| crystal | space group | system | method | volume [Å³ per atom] | expt. |
|---|---|---|---|---|---|
| TiCo<sub>2</sub>B<sub>4</sub> | Immm | - | PET-OMat-S (machine-learned potential) | 8.1 | - |
| SiS2-type beryllium chloride | - | - | rev-vdW-DF2 | 21.7 | volume = 22.58 Å³/atom (diffraction) |
| UNiP2 | P4/nmm | - | PET-OMat-S (machine-learned potential) | 15.8 | - |
| Ba<sub>3</sub>Ag<sub>3</sub>Cd<sub>2</sub>InGe<sub>6</sub> | F222 | - | DFT (r2SCAN) | 24.1 | - |
| strontium pyrotantalate | Cmc2<sub>1</sub> | +1% biaxial strain in the (001) plane | SevenNet-l3i5 (machine-learned potential) | 14.6 | unstrained Sr2Ta2O7 (Cmc21): volume = 13.84 Å³/atom (diffraction) |
| sodium titanium disulfide | P-3m1 | at 15 GPa | DFT (r2SCAN) | 15.5 | NaTiS2 (R-3m) at ambient pressure: volume = 17.87 Å³/atom (diffraction) |
| LiSc<sub>2</sub>BiO<sub>6</sub> | R3 | -2.25% biaxial strain in the (0001) plane | DFT-PBEsol | 11.6 | - |
| Mo2IrCo5 | Amm2 | - | MACE-MPA-0 (machine-learned potential) | 12.2 | - |
| Li<sub>2</sub>ZnBr<sub>2</sub>I<sub>2</sub> | P1 | +2% uniaxial strain along [010] | SG4 | 30.8 | - |
| Sc<sub>2</sub>Hf<sub>2</sub>Pd<sub>9</sub>Pt<sub>3</sub> | C2/m | - | DFT (r2SCAN) | 15.8 | - |
| TaCoNi<sub>2</sub> | Amm2 | - | DFT (r2SCAN) | 11.9 | - |
| chalcopyrite copper indium telluride | - | - | DFT-PBEsol | 29.6 | volume = 29.33 Å³/atom (diffraction) |